First-principles data

crystal  space group  case  functional  result  experiment
Si₂₅C₂₃  P3m1  (101̄0) face  r2SCAN meta-GGA  surface energy γ 2.2 J m-2  -
Cs₃K(TeO₃)₂  P321  -  r2SCAN+rVV10  conduction-band effective mass 1.85 m₀  -
diamond-cubic Ge  Fd3̄m  -  r2SCAN+rVV10  mean atomic volume 23 A^3/atom  volume = 22.64 Å³/atom (298 K, diffraction)
D022 TiAl₃  -  (001) face  r2SCAN meta-GGA  surface energy γ 1.9 J m-2  -